First-principles data

Within r2SCAN meta-GGA, Sr3SnI2 (Immm, orthorhombic) is found to have a bulk elastic modulus of 21 GPa.
Rb2NaP (P63/mmc) was studied in r2SCAN+rVV10, where its average volume per atom equals 33.1 Å³/atom.
Sb2TeBr (R-3m) was studied in HSE06 hybrid DFT (remark: without spin-orbit coupling), where its computed band-gap energy equals 0.28 eV.
The (101) surface of HgSO4·H2O (Pna21) was studied in r2SCAN+rVV10, where its E_surf equals 0.54 J/m².
Within the RPA on formation and cohesion (on r2SCAN's orbitals), SnGeO4 (Cmmm, orthorhombic) is found to have a cohesive energy in the random-phase approximation of 4.69 eV atom⁻¹.
LiTaO2 (R3m, rhombohedral) was studied in HSE06 hybrid DFT, where its computed band-gap energy equals 2.70 eV.
Within r2SCAN meta-GGA, the (001) surface of Zr3Tc2Zn (P4/mmm) is found to have an E_surf of 1.61 J/m².
Measurements on Ba3N2 (phase not stated) find a formation enthalpy of -364 kJ/mol (298 K). barium nitride (R-3c, rhombohedral) was studied in r2SCAN meta-GGA, where its heat of formation equals -0.50 eV atom⁻¹.
Ti5VC6 (C2/m, monoclinic) was studied in r2SCAN+DMFT at 600 K with a fixed double counting, paramagnetic, where its E_g (DMFT, paramagnetic) equals 0.0 eV, its DMFT mass enhancement equals 1.09, its Sommerfeld parameter γ per f.u. in dynamical mean-field theory (DMFT) equals 6.8 mJ/(mol K²), its largest DMFT instantaneous on-site magnetic moment (z component) equals 1.68 μB and its maximum single-axis long-lived local moment of the paramagnetic phase from DMFT equals 0.09 μB.
Experimentally, TlTaS3 (Pnma) has a band gap of 0.78 eV (chain structure of edge-sharing double octahedra, powder, optical measurement). Within HSE06+D3, TlTaS3 (Pnma, orthorhombic) is found to have a computed band-gap energy of 0.72 eV.
HoCuAl (P-62m, hexagonal) was studied in r2SCAN meta-GGA, where its shear modulus equals 46 GPa and its E-modulus equals 118 GPa.
Within r2SCAN meta-GGA, Al5TaN6 (C2/m) is found to have a maximum magnetic moment on an individual atom of 0.64 μB, a J_s of 0.00 T, an absolute value of the spin polarization at E_F of 0.00 % and an E(lowest non-FM order) − E(FM) of -78 meV per magnetic atom.